Computed values

The (100) surface of Hf3ZrN4 in Imm2 (4.7 Å film) was studied in DFT (PBE) (remark: doubtful: it includes the strain energy of another functional's geometry), where its E_surf equals 2.7 J/m².

The (112̄0) surface plane of WMoN₂ in P3m1 (8.8 Å film) was studied in r2SCAN meta-GGA, where its calculated electronic band gap equals 0.0 eV.

The neutral point defect Inᵢ in InGa₂Al₃N₆ in P3m1 (36-atom cell, from the pure elements) was studied in MACE-MPA-0 (machine-learned potential), where its E_f equals 6.2 eV.

The (112̄0) surface plane of rhombohedral lithium niobate in R3c (7.8 Å film) was studied in DFT (PBE), where its mean NN distance equals 1.879 Å, its film thickness t from the outermost nuclear positions equals 8.156 Å and its minimum distance between any two atoms equals 1.770 Å.

The (100) surface plane of Hf₂Zr₂AuCu in C2/m (16.9 Å film) was studied in DFT (PBEsol), where its mean NN distance equals 2.829 Å, its film thickness t from the outermost nuclear positions equals 14.93 Å and its minimum distance between any two atoms equals 2.751 Å.

N substituting for Ge in GeSi7 in Pm (1 in 4) was studied in DFT-LDA, where its energy of substitution equals 0.3 eV.

NiSi (nickel monosilicide) in Pmmn was studied in vdW-DF-cx, where its calculated electronic band gap equals 0.0 eV. Experimentally, NiSi (Pnma) has a band gap of 0 eV (metallic, no gap).

A two-dimensional crystal of TiGaCl₆ was studied in r2SCAN meta-GGA, where its maximum site-projected spin moment equals 0.792 Bohr magnetons.

The (0001) surface plane of rhombohedral bismuth (7.7 Å film) was studied in DFT-LDA, where its mean NN distance equals 3.048 Å, its film thickness t from the outermost nuclear positions equals 5.493 Å and its minimum distance between any two atoms equals 3.048 Å.

Within DFT (PBE), the point defect O_N (next to 3 Hf and 3 Nb) in Hf₂Zr₂NbN₅ in R3m (1 in 20) is found to have a cell length a of 3.214 Å, a c of 39.38 Å, a doped-site bond distance d_avg, averaged over the 6 nearest neighbours of 2.373 Å and a volumetric strain based on volume per atom of 0.290 %.

Within DFT-LDA, the (112̄0) surface plane of RuWN₂ in P3m1 (8.5 Å film) is found to have a mean NN distance of 1.947 Å, a film thickness t from the outermost nuclear positions of 7.153 Å and a minimum distance between any two atoms of 1.878 Å.

GaAl2N3 in P3m1 was studied in HSE06@PBE, where its calculated max. energy gap near EF equals 4.327 eV and its calculated ε(lowest unoccupied) − ε(highest occupied) equals 4.327 eV. As measured, GaAl2N3 (alloy, P63mc) has a band gap of 4.87 eV (film, optical transmittance and reflectance).

Within r2SCAN+rVV10, a neutral Sc vacancy in ScInN2 in C2/m (32-atom cell) is found to have a calculated max. energy gap near EF of 1.950 eV and a calculated ε(lowest unoccupied) − ε(highest occupied) of 0.000 eV.

The (110) surface of 3C-SiC in F-43m (12.4 Å film, hydrogen-capped) was studied in DFT (PBE), where its z_max − z_min of the non-H nuclei in the slab equals 10.81 Å and its smallest separation between two non-hydrogen atoms equals 1.875 Å.

The (0001) surface plane of hexagonal close-packed osmium (13.0 Å film) was studied in DFT (PBE), where its work function Φ equals 5.3 eV. When it is measured, the work function is 5.59 eV (single crystal, (0001) face).

The neutral point defect Zr_Hf in HfZrSe₂Te₂ in P3̄m1 (24-atom cell, from the pure elements) was studied in SevenNet-0 (machine-learned potential) (remark: doubtful: it includes the strain energy of another functional's geometry), where its E_f equals -0.1 eV.